First-principles data

| Formula | Symmetry | Theory | Remark | Result | experiment |
|---|---|---|---|---|---|
| ScNbF7 | No. 136 | r2SCAN+rVV10 | the magnetic order is undecided | largest atomic magnetic moment 0.50 Bohr magnetons; μ_0M_s 0.05 T; energy gain of the FM state over the most stable alternative spin configuration -3 meV per magnetic atom | - |
| TlNiInI6 | No. 14 | r2SCAN+U | - | largest atomic magnetic moment 1.55 Bohr magnetons; μ_0M_s 0.00 T; energy gain of the FM state over the most stable alternative spin configuration -1 meV per magnetic atom | - |
| Ti4Mn5NiSi2 | No. 38 | r²SCAN | - | largest atomic magnetic moment 2.83 Bohr magnetons; μ_0M_s 0.34 T; unsigned degree of spin polarisation at E_F 15 %; energy gain of the FM state over the most stable alternative spin configuration -28 meV per magnetic atom | - |
| manganous ferrite | No. 7 | r2SCAN+U | - | largest atomic magnetic moment 4.04 Bohr magnetons; μ_0M_s 0.00 T; energy gain of the FM state over the most stable alternative spin configuration -268 meV per magnetic atom | MnFe2O4 (jacobsite, Fd-3m): saturation magnetisation = 0.503 T; MnFe2O4 (spinel, Fd-3m): ordered moment = 4.6 μB (powder, for Mn, 4.2 K, mean over tetrahedral A site, about 81% Mn, rest Fe, neutron diffraction) |
| LiV2C21S4 | No. 1 | r²SCAN | the magnetic order is undecided | largest atomic magnetic moment 1.35 Bohr magnetons; μ_0M_s 0.11 T; unsigned degree of spin polarisation at E_F 71 % | - |
| cobalt orthoarsenate | No. 2 | r2SCAN+U | - | largest atomic magnetic moment 2.58 Bohr magnetons; μ_0M_s 0.00 T; energy gain of the FM state over the most stable alternative spin configuration -11 meV per magnetic atom | - |
| Nb4VO12 | No. 1 | r2SCAN+U | the magnetic order is undecided | largest atomic magnetic moment 0.76 Bohr magnetons; μ_0M_s 0.05 T; energy gain of the FM state over the most stable alternative spin configuration 0.0 meV per magnetic atom | - |
| iron monogermanide | No. 123 | r²SCAN | - | largest atomic magnetic moment 1.93 Bohr magnetons; μ_0M_s 0.00 T; unsigned degree of spin polarisation at E_F 0.00 %; energy gain of the FM state over the most stable alternative spin configuration -8 meV per magnetic atom | FeGe (P213): net moment = 0.5 μB/atom (on a bulk sample); FeGe (hexagonal, P6/mmm): ordered moment = 1.67 μB (for Fe, 4.2 K) |
| Fe3GaO4F4 | Pmc21 | r2SCAN+U | - | largest atomic magnetic moment 3.92 Bohr magnetons; μ_0M_s 0.00 T; energy gain of the FM state over the most stable alternative spin configuration -146 meV per magnetic atom | - |
| Sc3O4 | No. 14 | r²SCAN | - | largest atomic magnetic moment 0.06 Bohr magnetons; μ_0M_s 0.00 T; energy gain of the FM state over the most stable alternative spin configuration 8 meV per magnetic atom | - |
| CeReCl7 | No. 131 | r2SCAN+U | - | largest atomic magnetic moment 1.78 Bohr magnetons; μ_0M_s 0.00 T; unsigned degree of spin polarisation at E_F 7 %; energy gain of the FM state over the most stable alternative spin configuration -6 meV per magnetic atom | - |
| Gd4MgMnCr2O12 | No. 2 | GGA-PBEsol | the magnetic order is undecided | largest atomic magnetic moment 6.75 Bohr magnetons; μ_0M_s 1.34 T; unsigned degree of spin polarisation at E_F 51 %; energy gain of the FM state over the most stable alternative spin configuration -41 meV per magnetic atom | - |